Computed values

ScMn2Sb2 in P-3m1, -1.2% biaxial strain in the (0001) plane
functional: AM05
DOS within ~0.2 eV of EF: 0.834 states/eV per atom
maximum local spin moment: 3.327 μ_B

iron monoselenide (FeSe) in P4/nmm, uniaxial strain ∥ [110]: +3%
functional: LDA
remark: doubtful
DOS within ~0.2 eV of EF: 0.676 states/eV per atom
average electron speed at the Fermi level: 2.651 10⁵ m/s
strain energy: 7.143 meV per atom
applied uniaxial stress (σ > 0 for tension): 4.582 GPa

fluorite-type AuGa2
functional: PBE
DOS within ~0.2 eV of EF: 0.327 states/eV per atom
average electron speed at the Fermi level: 11.25 10⁵ m/s
G_VRH: 11.08 GPa
isotropic Young's modulus in the Voigt–Reuss–Hill (VRH) scheme: 31.58 GPa
elastic stiffness constant C11: 82.13 GPa
elastic stiffness constant C12: 63.65 GPa

W2MoReSeS7, sheet
functional: PBE
DOS within ~0.2 eV of EF: 0.421 states/eV per atom
spin polarization near EF: 45.08 %
maximum local spin moment: 0.503 μ_B

Hf3TiN4 in I4/mmm, (001)-plane biaxial strain: +1.2%
functional: optB88-vdW
DOS within ~0.2 eV of EF: 0.368 states/eV per atom

Li2PdAg in Fm-3m
functional: r2SCAN
DOS within ~0.2 eV of EF: 0.251 states/eV per atom
average electron speed at the Fermi level: 9.577 10⁵ m/s

RuNiAl4 in R-3m
functional: PBEsol
DOS within ~0.2 eV of EF: 0.547 states/eV per atom

PdNi in P-6m2, (10-10)-plane biaxial strain: +0.75%
functional: AM05
DOS within ~0.2 eV of EF: 1.941 states/eV per atom
average electron speed at the Fermi level: 2.192 10⁵ m/s
spin polarization near EF: -82.04 %
maximum local spin moment: 0.871 μ_B
strain energy: 1.434 meV per atom
average in-plane stress (tensile positive): 2.297 GPa

NiSi in F-43m, at 12 GPa
functional: PBE
DOS within ~0.2 eV of EF: 0.438 states/eV per atom
average electron speed at the Fermi level: 9.028 10⁵ m/s

rock-salt HfC in Fm-3m
functional: SCAN
DOS within ~0.2 eV of EF: 0.124 states/eV per atom
direction-averaged Drude plasma frequency: 3.646 eV
direction-averaged resistivity scaling figure of merit (ρ0λ): 27.85 10⁻¹⁶ Ω m²

Sn2HfRuO6 in C2/m
functional: PBE
DOS within ~0.2 eV of EF: 0.353 states/eV per atom
spin polarization near EF: -82.73 %
maximum local spin moment: 1.303 μ_B

Cu4In3Sn in Pmm2, uniaxial strain ∥ [100]: -2%
functional: PBEsol
DOS within ~0.2 eV of EF: 0.297 states/eV per atom
strain energy: 1.370 meV per atom
applied uniaxial stress (σ > 0 for tension): -1.142 GPa

Li2ZnVO4 in P-6m2
functional: WC
remark: doubtful
DOS within ~0.2 eV of EF: 0.076 states/eV per atom

Cd2BiCl in P-6m2
functional: r2SCAN
DOS within ~0.2 eV of EF: 0.231 states/eV per atom
average electron speed at the Fermi level: 4.733 10⁵ m/s

TiSnS2Se2 in P2/m, (100)-plane biaxial strain: -3%, cell clamped out of plane
functional: optB88-vdW
DOS within ~0.2 eV of EF: 0.244 states/eV per atom
strain energy: 19.53 meV per atom
average in-plane stress (tensile positive): -4.735 GPa

L10 iron platinum
functional: PBE+rVV10L
DOS within ~0.2 eV of EF: 0.662 states/eV per atom
average electron speed at the Fermi level: 5.079 10⁵ m/s
spin polarization near EF: -39.59 %
maximum local spin moment: 2.925 μ_B
lab value: ordered moment = 2.8 μB (for Fe, by neutron diffraction, on a bulk sample)